First-principles data

Compound	Symmetry	measured	Theory	Theoretical band gap [eV]
murdochite-type MnNi6O8	Fm-3m	-	r2SCAN+U	2.35
Si4P3H7	R3	-	DD-r2SCANH	4.72
RbLaF4	P4/mmm	-	PBEsol	6.38
LiVF3	Cmc21	-	r2SCAN+U	2.99
sodium magnesium aluminum fluoride NaMgAlF6	P321	-	PBE0	10.36
HCl2O2Br	P2_1	-	HSE06	2.95
silver indium sulfide	R-3m	AgInS2 (chalcopyrite, I-42d): band gap 1.9 eV (298 K, low-temperature form)	HSE06	0.91
CrCsICl2	Cmcm	-	r2SCAN+rVV10	0.88
K3TaS4	P-43m	-	r2SCAN+rVV10	3.67
barium lanthanum copper selenide BaLaCuSe3	Cmcm	-	PBE	1.22
LaZn3P3	P63/mmc	band gap 0.4 eV (hexagonal ScAl3C3-type, powder, UV-Vis diffuse reflectance)	GW (G0W0@r2SCAN)	0.53
cesium gold oxide CsAuO2	Cmcm	-	PBE	1.56